GaAl3PAs3 (R3m), -1% isotropic strain within the (0001) plane / PET-MAD-S 1.6 (machine-learned potential) / volume per atom: 21.9 Å³ per atom
Sr3AsBi (Pm-3m) / r²SCAN+SOC / volume per atom: 40.2 Å³ per atom
Mn2FePtNi4 (Pmm2), +3% isotropic strain within the (010) plane / MACE-MPA-0 (machine-learned potential) / volume per atom: 12.6 Å³ per atom
L10 PtZn, -2.4% isotropic strain within the (001) plane / MACE-MPA-0 (machine-learned potential) / volume per atom: 14.3 Å³ per atom [observed: unstrained PtZn (P4/mmm): volume 14.40 Å³/atom (diffraction)]
RbF (Fm-3m), +2% [110] uniaxial strain / PBE / volume per atom: 23.1 Å³ per atom [observed: unstrained RbF (Fm-3m): volume 22.43 Å³/atom (diffraction)]
Cs2TlBiBr6 (Fm-3m) / PBE / volume per atom: 44.2 Å³ per atom
GeSi2 (C2/m) / LDA / volume per atom: 20.2 Å³ per atom
Ba2Fe3As4 (Ibam) / PBE / volume per atom: 23.1 Å³ per atom
fluorite-type TiH2 / rSCAN / volume per atom: 7.1 Å³ per atom [observed: volume 7.42 Å³/atom (diffraction)]
Cd3ZnCrO6 (Cc) / PBE+U / volume per atom: 13.0 Å³ per atom
PtPdSi (Pm), +0.75% isotropic strain within the (001) plane / PBEsol / volume per atom: 14.2 Å³ per atom
BaPbHf2O6 (Amm2) / r2SCAN / volume per atom: 14.3 Å³ per atom
Sr3Ni2MoO9 (P6_3/mmc) / PBE+U / volume per atom: 12.4 Å³ per atom
Li4Sr (P6_3/mmc), -1.2% [0001] uniaxial strain / PBE / volume per atom: 27.3 Å³ per atom
BaPO3 (P2_1/c) / PBEsol / volume per atom: 17.3 Å³ per atom
Cr3Si (Pm-3n), -1.2% biaxial strain in the (111) plane / PET-OMAD-S (machine-learned potential) / volume per atom: 11.0 Å³ per atom [observed: unstrained Cr3Si (Pm-3n): volume 11.81 Å³/atom (diffraction)]
Cd5ZnO6 (P-3m1), +3% isotropic strain within the (0001) plane / PBEsol+D3 / volume per atom: 12.6 Å³ per atom
TiWSe5 (Pmn2_1), external pressure of 2.5 GPa / PET-OMat-S (machine-learned potential) / volume per atom: 28.8 Å³ per atom
Sb2S3 (C2/m) / r²SCAN+D3(BJ) / volume per atom: 25.5 Å³ per atom [observed: Sb2S3 (Pnma): volume 24.30 Å³/atom (diffraction)]
NaI (Fm-3m), external pressure of 1.5 GPa / r2SCAN / volume per atom: 31.1 Å³ per atom [observed: NaI (Fm-3m) at ambient pressure: volume 33.90 Å³/atom (diffraction)]
Cu2O (Pn-3m), +3% biaxial strain in the (111) plane / PBE / volume per atom: 13.3 Å³ per atom [observed: unstrained Cu2O (Pn-3m): volume 12.96 Å³/atom (diffraction)]
TaNbP2 (Imm2), -0.5% uniaxial strain along [010] / PBEsol / volume per atom: 15.5 Å³ per atom
Ge2As2STe4 (R3m), +2% biaxial strain in the (0001) plane / LDA / volume per atom: 25.8 Å³ per atom
Cr2Se3 (R-3), +2.25% [0001] uniaxial strain / SevenNet-0 (machine-learned potential) / volume per atom: 20.7 Å³ per atom [observed: unstrained Cr2Se3 (R-3): volume 19.49 Å³/atom (diffraction)]
hexagonal Laves phase HfAl2, +0.8% isotropic strain within the (0001) plane / PBE / volume per atom: 17.6 Å³ per atom
Cd2Hg6S7Se (Cm) / PET-OMAD-S (machine-learned potential) / volume per atom: 25.6 Å³ per atom
Ta4VC5 (C2/m), external pressure of 3 GPa / r2SCAN / volume per atom: 10.7 Å³ per atom
Nb2TiVS8 (C2/m) / PBEsol / volume per atom: 17.9 Å³ per atom
H2CoO2 (P-3m1) / optB88-vdW / volume per atom: 7.7 Å³ per atom
Ta2TiVB4 (P2/m) / PET-OMat-S (machine-learned potential) / volume per atom: 11.4 Å³ per atom
Si5C3 (Pm), at 12 GPa / PBEsol / volume per atom: 10.7 Å³ per atom
Ga3Al3P5As (P3m1), +1% isotropic strain within the (0001) plane / GFN1-xTB (tight binding) / volume per atom: 22.4 Å³ per atom